DFT results

Crystal & Symmetry & Case & Functional & Remark & Result & experiment \\
\hline
HfCu$_2$K$_2$Te$_4$ & P4$_2$/mcm & H interstitial & the study of a defect (r2SCAN, against HSE06's band edges, with one trapped carrier's self-interaction removed) & - & defect formation energy E$_f$ (E$_F$ at midgap, most favorable chemical potentials) 1.62 eV & - \\
InBiLa$_2$O$_7$ & P4$_1$22 & - & hybrid DFT (HSE06) & - & calculated smallest direct gap 1.84 eV; calculated E$_g$ (with SOC) 1.88 eV & - \\
Zr$_2$GeAs & Cmcm & - & DFT (r2SCAN) & - & average volume per atom 19.6 A^3/atom & - \\
Gd4PdGa12 & Im-3m & (100) surface & DFT (r2SCAN) & - & specific surface energy 1.16 J/m² & - \\
MoZnN$_2$ & P6$_3$mc & - & the study of doping limits (r2SCAN, against HSE06's band edges) & - & p-type doping limit above the VBM -1.50 eV; n-type doping limit below the conduction band minimum 0.56 eV & - \\
BaHfSe3 & Cmcm & (130) surface & the study of adsorption in HSE06 (starting from r2SCAN+rVV10's structures) & - & E$_{ads}$ of CO (HSE06) -0.63 eV & - \\
NiAs-type SnIr & - & - & DFT (r2SCAN) & - & average volume per atom 19.4 A^3/atom & volume 19.05 Å³/atom (diffraction) \\
TcV$_{11}$Mg$_6$O$_{36}$ & Cm & (20$\bar{1}$) slab & DFT (r2SCAN) & may be polar & specific surface energy 0.68 J/m² & - \\
ThTiO4 & I41/amd & (100) surface & DFT (r2SCAN) & - & specific surface energy 0.77 J/m² & - \\
V2O5 & P4/n & - & r2SCAN+rVV10 & - & self-trapping energy E$_{ST}$ for electrons 0.07 eV; electron polaron level below the CBM 0.71 eV & - \\
IrAsSe & Pmn2$_1$ & - & r2SCAN+rVV10 & - & E$_f$ -0.59 eV atom⁻¹ & - \\
Sc3TaC2 & R-3m & - & DFT (r2SCAN) & - & E$_f$ -0.56 eV atom⁻¹ & - \\
NiBaP & P6$_3$/mmc & (10$\bar{1}$2) slab, spin-paired calculation & DFT (r2SCAN) & - & specific surface energy 0.71 J/m² & - \\
Sr3Pt2Sb2HI & R3m & - & r2SCAN+rVV10 & - & bulk elastic modulus 51 GPa & - \\
Ir$_5$Th$_2$Na$_2$Si$_5$ & Amm2 & (001) slab & r2SCAN+rVV10 & - & specific surface energy 0.40 J/m² & - \\
HfSrSiO$_5$ & C2/c & - & DFT (r2SCAN) & - & D$_{calc}$ 5.82 g/cm3; energy above the convex hull of competing phases 10 meV atom⁻¹; cohesion energy 6.84 eV atom⁻¹ & - \\
ScLiSiO$_4$ & Pnma & - & hybrid DFT (HSE06) & - & net spin moment 0.00 μB/atom & - \\
ScTiCN & P4/mmm & - & DFT (r2SCAN) & - & D$_{calc}$ 4.59 g/cm3; cohesion energy 6.76 eV atom⁻¹; electronic density of states at the Fermi level N(E$_F$) 0.069 per eV per atom & - \\
Hf$_2$ScNaS$_6$ & C2/m & - & DFT (r2SCAN) & - & D$_{calc}$ 4.28 g/cm3; energy above the convex hull of competing phases -7 meV atom⁻¹; cohesion energy 5.46 eV atom⁻¹ & - \\
Co$_8$Mn$_3$BaGe$_3$As$_2$ & P4/mmm & - & DFT (r2SCAN) & - & E$_f$ -0.36 eV atom⁻¹ & - \\
WTa$_2$C$_3$ & P6$_3$/mmc & H interstitial & DFT (r2SCAN) & - & binding energy of a single interstitial H atom -1.48 eV; effective volume of one added hydrogen atom 2.5 Å^3; net cell magnetic moment change ΔM for one added H atom 0.00 μB & - \\
AlCo$_4$Mn$_3$ & I4/mmm & - & DFT (r2SCAN) & - & E$_f$ -0.23 eV atom⁻¹ & - \\
VNb$_{32}$Ba$_3$O$_{56}$ & P1 & - & DFT (r2SCAN) & - & E$_f$ -2.72 eV atom⁻¹ & - \\
In$_2$Zn$_3$Ge$_3$Te$_9$ & P3m1 & - & r2SCAN+rVV10 & - & net spin moment 0.00 μB/atom & - \\
Zn$_3$Ba$_2$Cs$_2$P$_4$ & P$\bar{3}$m1 & - & DFT (r2SCAN) & - & average volume per atom 29.2 A^3/atom & - \\
Co$_9$Ge$_2$Si & Immm & (011) slab & DFT (r2SCAN) & - & specific surface energy 2.02 J/m² & - \\
HfPdBa$_2$O$_6$ & Fm$\bar{3}$m & - & r2SCAN+rVV10 & - & average volume per atom 13.5 A^3/atom & - \\
AlHfBO5 & C2/c & - & DFT (r2SCAN) & - & average volume per atom 8.9 A^3/atom & - \\
Cu2HgSiTe3Se & Cm & - & r2SCAN+rVV10 & - & average volume per atom 26.2 A^3/atom & - \\
Cu$_3$Se$_2$S & Cmcm & - & DFT (r2SCAN) & - & bulk elastic modulus 77 GPa & - \\
ZnCaO$_2$ & Pnma & - & r2SCANh & - & calculated band gap 3.56 eV & - \\
Ge$_{11}$TcTe$_8$Se$_4$ & P3m1 & - & r2SCAN+rVV10 & - & net spin moment 0.04 μB/atom & - \\